M06-SX predicts that MgSn2O3 (magnesium tin oxide) (P4mm, #99) has a computed band gap of 1.78 eV.

GGA-PBEsol gives MgIn2SiSn2 (Ibam) a computed band gap of 0.00 eV.

HSEsol predicts that Mo2W3Ni (Amm2) (at 8 GPa) has a computed band gap of 0.00 eV.

GGA-PBEsol gives Fe4Pt4Ni (I4/mmm) a computed band gap of 0.00 eV.

HSEsol gives Ni2GaS4 (nickel gallium sulfide) (Fd-3m, #227) a computed band gap of 0.00 eV.

optB88-vdW predicts that Ba3BiAs4 (barium bismuth arsenide) (Immm, #71) ([001] axis strained uniaxially by +0.75%) has a computed band gap of 0.00 eV.

r2SCAN meta-GGA predicts that RbPbRhF6 (rubidium lead rhodium fluoride) (F-43m, #216) (external pressure of 6 GPa) has a computed band gap of 2.58 eV.

GGA-PBEsol predicts that LiO2 (lithium oxide) (Fm-3m, #225) has a computed band gap of 0.00 eV.

r2SCAN meta-GGA gives Fe4CoSn2 intermetallic (R-3m, #166) (external pressure of 6 GPa) a computed band gap of 0.00 eV.

When unstrained ZnGeAs2 (I-42d) is measured, the band gap is 1.15 eV. HSE06 hybrid DFT gives chalcopyrite ZnGeAs2 (+1% (100) biaxial strain) a computed band gap of 0.95 eV.

WC gives BaMn2Sn2 intermetallic (I4/mmm, #139) a computed band gap of 0.00 eV.

GGA-PBEsol gives BaCaMn4As4 (Pm) (+2% biaxial strain in the (001) plane, other dimensions held) a computed band gap of 0.00 eV.